Simulation summary

1. WZ gallium arsenide: PET-OMat-S (machine-learned potential) frequency of the lowest Γ-point optical mode (negative values denote imaginary frequencies) 52.44 cm-1
2. Mn3Co3Pt2 intermetallic (space group No. 99), (001)-plane biaxial strain: +2%: DFT-LDA (remark: not the ground state) electronic density of states near the Fermi level (within about 0.2 eV) 1.136 states/eV per atom, degree of spin polarisation around E_F -36.05 %, largest local spin magnetic moment μ_spin 3.456 Bohr magnetons
3. MnRh intermetallic (space group No. 221): GGA-PBE total magnetic moment per atom 2.01 μ_B/atom
4. Ti2SeS (space group No. 187): GGA-PBE heat of formation -1.26 eV atom⁻¹
5. cadmium zinc telluride Cd2ZnTe3 (space group No. 119), at p = 2 GPa: BLYP volume 34.6 Å³ per atom
6. SiSn (space group Cm), -1% biaxial strain in the (010) plane: GGA-PBEsol calculated VBM–CBM gap 0.00 eV
7. cerium(III) vanadium(III) oxide (CeVO3) (space group No. 221): DFT-LDA electronic density of states near the Fermi level (within about 0.2 eV) 1.678 states/eV per atom, degree of spin polarisation around E_F 69.06 %, largest local spin magnetic moment μ_spin 0.905 Bohr magnetons
8. magnesium metasilicate (MgSiO3) (space group No. 155): LDA+U electron effective mass m* 0.38 mₑ
9. MnFe2Ni9 intermetallic (space group No. 164): GGA-PBE total magnetic moment per atom 1.21 μ_B/atom
10. WMoS3Se (space group No. 156): DFT-LDA calculated lowest direct bandgap 1.343 eV
11. Ge2N2O (space group No. 44), +3% uniaxial strain parallel to [010]: HSE06@PBE calculated lowest direct bandgap 3.888 eV
12. alumina (Al2O3) (space group No. 148): PBE+D3(BJ) volume 9.0 Å³ per atom [lab value: Al2O3 (R-3c): volume 8.49 Å³/atom (diffraction)]